crystal  space group  method  remark  result  experiment
Rb3GeSe3  C2/m  r2SCAN+rVV10 shifted to the HSE06 gap  -  onset of direct absorption at 1 per μm 2.80 eV; theoretical onset above band gap 0.08 eV; onset of direct absorption at 10 per μm 3.11 eV; direct absorption at 589 nm 0.00 per μm; efficiency of an ideal solar cell 0.5 μm thick by direct absorption 6.7 %  -
Sr2MgIr4Ga3  P-4m2  DFT (r2SCAN)  -  wavelength (dip in reflectance) 420 nm; reflectance (dip in reflectance) 50 %  -
Ta2PdS6  C2/m  hybrid DFT (HSE06)  -  theoretical band gap 0.31 eV  Ta2PdS6 (C2/m): band gap 0.82 eV (nanostructure, 3 layers)
Li3V2O4F2  P2_1/m  r2SCAN+U  -  volume 10.3 Å³/atom  -
Rb2Cu3NpF12  C2  r2SCAN+U+rVV10  -  formation energy -2.71 eV/atom  -
LiSr2TcO6  P2_1/c  DFT (r2SCAN)  -  quadrupole coupling size (Sr) 19.9 MHz; highest NQR line (Sr) 3.21 MHz; field gradient Vzz (Tc) 0.55 ×10²¹ V/m²; field gradient's asymmetry (Tc) 0.60; quadrupole coupling size (Tc) 1.71 MHz; highest NQR line (Tc) 0.277 MHz  -
Ba5RhAu2O  Cmc21  DFT (r2SCAN)  -  electrons per atom (filled shells, O 2p) 5.2; band centre from the Fermi level (filled shells, O 2p) -3.54 eV  -
ZnAl2Se2S2  C2  DFT (r2SCAN)  -  electron mass (at 2° from a) 0.21 m_e; electron mass (at 2° from the normal to the ab plane) 0.38 m_e; electron mass (along b) 0.45 m_e  -
FrCuVF6  Imma  r2SCAN+U  -  electron effective mass 17.00 m_e  -
Ti3RhAl2C  Fd-3m  DFT (r2SCAN)  metallic, and in good metals electrons carry most of the heat  bulk over shear modulus 1.60; longitudinal sound speed 7.79 km/s; transverse sound speed 4.55 km/s; mean sound speed 5.04 km/s; Debye temperature 626 K; minimum lattice thermal conductivity 1.6 W/(m K)  -
GaAlSeS  P3m1  r2SCAN+rVV10  -  energy above hull 67 meV/atom; cohesive energy 3.97 eV/atom; density 3.71 g/cm³  -
Ca3SbN  P6_3/mmc  DFT (r2SCAN)  -  mean Bader basin volume (Ca) 15.0 Å³; mean Bader basin volume (Sb) 57.9 Å³; mean Bader basin volume (N) 17.6 Å³  -